Computed values

1. perovskite KNiF3 (space group Pm-3m, No. 221): vdW-DF-cx elastic constant C33 159 GPa, elastic constant C44 35.7 GPa, elastic constant C66 35.7 GPa
2. cubic ZrW2O8 (space group P2_13, No. 198): revTPSS elastic constant C33 146 GPa, elastic constant C44 25.9 GPa, elastic constant C66 25.9 GPa [measured: C44 = 27.4 GPa (alpha, cubic, 300 K, resonant ultrasound)]
3. cubic BaTiO3 (space group Pm-3m): rVV10 elastic constant C33 288 GPa, elastic constant C44 121 GPa, elastic constant C66 121 GPa [measured: C44 = 108 GPa (cubic, single crystal, paraelectric phase)]
4. alpha-Ti (space group P63/mmc): r2SCAN elastic constant C33 198 GPa, elastic constant C44 52.2 GPa, elastic constant C66 51.4 GPa [measured: C33 = 181 GPa (hcp), C44 = 46.7 GPa (hexagonal, single crystal, 293 K), C66 = 35.2 GPa (single crystal)]
5. perovskite KMgF3: revPBE elastic constant C33 103 GPa, elastic constant C44 41.3 GPa, elastic constant C66 41.3 GPa [measured: C44 = 50 GPa (298 K, ultrasonic pulse superposition)]
6. wurtzite GaN (space group P6_3mc, No. 186): r²SCAN+D3 elastic constant C33 406 GPa, elastic constant C44 98.2 GPa, elastic constant C66 116 GPa [measured: C33 = 379 GPa (wurtzite), C44 = 105 GPa (298 K), C66 = 115.4 GPa (wurtzite, 0 K, antenna-transmission acoustic resonance)]
7. orthorhombic OsB2 (space group Pmmn): HSEsol elastic constant C33 853 GPa, elastic constant C44 224 GPa, elastic constant C66 217 GPa
8. half-Heusler TiNiSn (space group F-43m, No. 216): revPBE elastic constant C33 210 GPa, elastic constant C44 63.6 GPa, elastic constant C66 63.6 GPa
9. cubic BaF2: r2SCAN elastic constant C33 93.7 GPa, elastic constant C44 25.8 GPa, elastic constant C66 25.8 GPa [measured: C44 = 25.3 GPa (frankdicksonite, single crystal, 298 K)]
10. Hf2SnC MAX phase: PBEsol elastic constant C33 257 GPa, elastic constant C44 105 GPa, elastic constant C66 97.2 GPa
11. rhombohedral Bi2Se3 (space group R-3m, No. 166): r²SCAN+D3 elastic constant C33 34.5 GPa, elastic constant C44 17.4 GPa, elastic constant C66 30.5 GPa
12. C (space group Fd-3m): r²SCAN+D3 elastic constant C33 1120 GPa, elastic constant C44 595 GPa, elastic constant C66 595 GPa [measured: C44 = 578 GPa (diamond, single crystal, 298 K, adiabatic)]